Simulation summary

Gd2MnFeC4 (space group Pmc21); r2SCAN (remark: the magnetic order is undecided); largest atomic moment 6.91 μB; magnetisation 0.00 T; size of the spin polarisation at Fermi level 0.0 %; lead of parallel spins over the best other order -35 meV per magnetic atom
RbBa2Cr2F11 (space group I4/mmm); r²SCAN+U+rVV10; density 4.27 g/cm³; energy above competing phases 12 meV/atom
Mn5FeSi2 (space group P-4m2); r2SCAN; net magnetic moment 0.38 μB per atom
tetragonal BaPd$_2$Ge$_2$ (space group I4/mmm); r2SCAN; density 7.38 g/cm³; energy above competing phases 29 meV/atom; cohesive energy 4.29 eV/atom; states at Fermi level 0.55 per eV per atom
rhombohedral Sc$_4$TaN$_5$ (space group R$\bar{3}$m); r2SCAN; formation energy -2.01 eV per atom
CaCuF4 (space group I4/mcm), bands: r2scan; r2SCAN; width of the frontier d band 0.39 eV; strongest hopping in the frontier d bands 0.037 eV; dimensions in which the strong hoppings join the ions 2; spread of the frontier d orbitals' levels 0.00 eV
tetragonal WFeCo$_4$Ga$_2$ (space group I4$_1$/amd); r2SCAN; volume 12.1 Å³ per atom
tetragonal EuRh$_4$As$_3$ (space group P4/mmm); r2SCAN; density 9.31 g/cm³; energy above competing phases 6 meV/atom; cohesive energy 4.84 eV/atom; states at Fermi level 0.44 per eV per atom
hexagonal YRhP (space group P6$_3$/mmc); PBE; calculated band gap 0.00 eV
tetragonal CrNi (space group P4/mmm); r2SCAN; volume 11.6 Å³ per atom
orthorhombic potassium arsenite (space group Pbcm); HSE06; calculated least direct gap 5.16 eV
Cs2Mn2CrSe4 (space group Ibam); r2SCAN; density 4.60 g/cm³; energy above competing phases 37 meV/atom; cohesive energy 3.50 eV/atom
zircon-type ytterbium arsenate; the free ion's multiplets; free f ion's effective moment at 300 K 4.5 μB
orthorhombic lithium tetrafluoroborate (space group Cmcm); PBE; volume 11.1 Å³ per atom [experimental value: LiBF4 (P3121): volume = 12.67 Å³/atom (200 K, diffraction)]
CsCl-type MnRh; r2SCAN; volume 14.0 Å³ per atom [experimental value: volume = 14.20 Å³/atom (diffraction)]
galenobismutite (PbBi$_2$S$_4$); r²SCAN+rVV10; volume 25.0 Å³ per atom [experimental value: volume = 24.86 Å³/atom (diffraction)]
cubic ScMgPd$_2$ (space group Fm$\bar{3}$m); r2SCAN; density 6.95 g/cm³; energy above competing phases -18 meV/atom; cohesive energy 4.32 eV/atom; states at Fermi level 0.57 per eV per atom
Cs2Au2CdAs2 (space group C2/m); r2SCAN; volume 39.8 Å³ per atom
cubic potassium tetrafluorozincate (space group Fd$\bar{3}$m), compare: structure; PBE against the same structure; energy in PBE above the lower structure in its try's report 65 meV per atom
trigonal cesium tellurite (space group P321); HSE06; calculated least direct gap 4.91 eV; calculated band gap with spin-orbit coupling 4.75 eV; density 4.48 g/cm³; energy above competing phases -106 meV/atom
NaPrMn2Se4 (space group Imma); a test of r²SCAN's magnetic order (no splitting calculated); mean altermagnetic splitting in HSE06 0.000 eV
tetragonal RhGeO$_4$ (space group I4$_1$md); r2SCAN; formation energy -1.36 eV per atom
rhombohedral Cu$_3$TaSeS$_3$ (space group R3m); HSE06; volume 22.2 Å³ per atom
trigonal nickel gallium sulfide (space group P$\bar{3}$m1); r²SCAN+rVV10; formation energy -0.75 eV per atom
hexagonal copper hydride (space group P6$_3$mc); AFQMC on cohesion (with the RPA's size correction); cohesive energy by AFQMC 2.93 eV per atom; share of the cohesive energy that comes from correlation 54 %
triclinic iron oxyhydroxide (space group P1); r2SCAN; formation energy -1.38 eV per atom [experimental value: FeO(OH) (goethite, Pnma): formation enthalpy = -1.4553 eV/atom (298.15 K)]
TlAgF6 (space group P42/m); r2SCAN; density 7.14 g/cm³; cohesive energy 2.79 eV/atom
monoclinic SnMoCl$_6$ (space group P2); r²SCAN+U+rVV10; density 3.27 g/cm³
orthorhombic ScReZn (space group Cmcm); r2SCAN; net magnetic moment 0.00 μB per atom
hexagonal KYPt$_2$As$_2$ (space group P6$_3$/mmc), without spin polarization; r2SCAN; density 7.95 g/cm³; cohesive energy 4.66 eV/atom; states at Fermi level 0.53 per eV per atom
monoclinic KPb$_2$BiO$_6$ (space group C2/m); r²SCAN+rVV10; net magnetic moment 0.00 μB per atom
tetragonal Na$_5$Ag$_2$Cl$_7$ (space group I4/mmm); r²SCAN+rVV10, under hydrostatic pressure; bulk modulus under hydrostatic pressure 35 GPa